Formula & Space group & Case & Theory & Remark & Result & observed \\
\hline
rhombohedral Pb$_6$HgSTe$_6$ & R3m, rhombohedral & - & LAK & doubtful: it includes the strain energy of another functional's geometry & formation energy -0.39 eV/atom & - \\
rhombohedral AlBN$_2$ & R3m, rhombohedral & ε$_{biax}$ = +2% in the (0001) plane & SOGGA11 & - & volume per atom 8.3 Å³/atom & - \\
Al2InSe2S2 & Cm & - & PBEsol & - & bulk elastic modulus 59 GPa & - \\
monoclinic Hf$_3$TaPd$_2$Si$_4$ & Cm, monoclinic & - & MACE-MPA-0 (machine-learned potential) & - & Hill-averaged shear modulus G$_H$ 96.21 GPa; Young's modulus (Voigt–Reuss–Hill average) 245.2 GPa; ω$_{max}$(Γ) of the simulation cell 419.9 cm⁻¹; ΔH$_{mix}$ relative to Hf$_2$PdSi$_2$ (Immm) and Ta$_2$PdSi$_2$ (Immm) 7.357 meV/atom; Poisson's ratio (Hill) 0.274; longitudinal acoustic velocity (polycrystalline average) 5.378 km s⁻¹ & - \\
orthorhombic FrPtH & Cmcm, orthorhombic & - & BEEF-vdW & doubtful & directionally averaged hole effective mass (harmonic mean) 0.875 mₑ & - \\
tetragonal K$_2$Na$_2$SSe & P4mm, tetragonal & - & HISS & - & calculated E$_{gap}$ 3.64 eV & - \\
monoclinic AlNb$_2$Mo$_2$W & Cm, monoclinic & - & LDA & - & calculated E$_{gap}$ 0.00 eV & - \\
Mg7ZnGe4 & P-43m & - & SCAN & - & volume per atom 20.8 Å³/atom & - \\
hexagonal CaZnOSe & P6$_3$mc, hexagonal & - & DD-PBE0+SOC & - & calculated E$_{gap}$ 3.39 eV & - \\
tetragonal Pb$_2$AlNbO$_6$ & P4/mmm, tetragonal & - & r2SCAN & - & formation energy -2.40 eV/atom & - \\
tetragonal Lu$_6$CoRhNi$_4$ & I4/mmm, tetragonal & - & HSE06 & doubtful & formation energy -0.57 eV/atom & - \\
orthorhombic PtCuS$_2$ & Pmna, orthorhombic & - & PET-OMAD-S (machine-learned potential) & - & bulk elastic modulus 95 GPa & - \\
orthorhombic Li$_3$VS$_2$Se$_2$ & Cmm2, orthorhombic & - & HSE06 & doubtful: it includes the strain energy of another functional's geometry & formation energy -1.16 eV/atom & - \\
stannite Ag$_2$CoSnS$_4$ & - & ε$_{biax}$ = -1.6% in the (100) plane & PBEsol+SOC & - & magnetic moment per atom 0.00 μB per atom & - \\
tetragonal Sr$_2$Cr$_3$As$_2$O$_2$ & I$\bar{4}$m2, tetragonal & at 8 GPa & HSE06 & - & mean density of states in a window of roughly ±0.2 eV centred on E$_F$ 0.184 states/eV per atom; spin polarization P close to the Fermi level 4.35 %; largest local magnetic moment (spin contribution) 3.594 μB & Sr2Cr3As2O2 (I4/mmm) at ambient pressure: ordered moment = 3.34 μB (for Cr, neutron powder diffraction) \\
rhombohedral Mg$_2$Pd$_3$Si & R$\bar{3}$m, rhombohedral & - & PBEsol & - & elastic stiffness coefficient c$_{33}$ 258.0 GPa; elastic stiffness coefficient c$_{44}$ 47.87 GPa; Poisson's ratio (Hill) 0.302; longitudinal acoustic velocity (polycrystalline average) 5.575 km s⁻¹; isotropic aggregate V$_S$ 2.971 km s⁻¹; θ$_D$ from elastic constants 394.2 K & - \\
hexagonal YNiAs & P6$_3$/mmc, hexagonal & - & r2SCAN & - & calculated E$_{gap}$ 0.00 eV & - \\
alpha-MgCl$_2$ & - & - & HSE06+D3 & - & calculated min. direct gap 7.051 eV & band gap = 9.2 eV \\
monoclinic Hg$_5$S$_2$SeTe$_2$ & C2/m, monoclinic & lattice parameters set to Sn$_5$S$_2$SeTe$_2$ values & r2SCAN+rVV10 & - & calculated E$_{gap}$ 0.00 eV & - \\
cubic TiAuGa & F$\bar{4}$3m, cubic & ε$_{biax}$ = -2.4% in the (001) plane & r2SCAN & - & volume per atom 18.2 Å³/atom & - \\
trigonal HfSn$_4$S$_6$Se$_4$ & P3m1, trigonal & - & rVV10 & - & directionally averaged hole effective mass (harmonic mean) 0.274 mₑ; Hill-averaged shear modulus G$_H$ 20.17 GPa; Young's modulus (Voigt–Reuss–Hill average) 50.99 GPa; elastic stiffness coefficient c$_{11}$ 109.1 GPa; elastic stiffness coefficient c$_{12}$ 30.43 GPa & - \\
Ti6InGaN2 & Fm-3m & - & vdW-DF3-opt1 & - & formation energy -1.05 eV/atom & - \\
RbAlPH & P63mc & -3% biaxial strain in the (0001) plane & HSE06 & - & calculated min. direct gap 3.232 eV; ΔE vs. the undeformed cell 14.48 meV/atom; mean in-plane normal stress in the tension-positive convention -3.668 GPa & - \\
MgTi2Zr & P4mm & - & PBEsol & doubtful & mean carrier speed at the Fermi energy 2.193 10⁵ m/s & - \\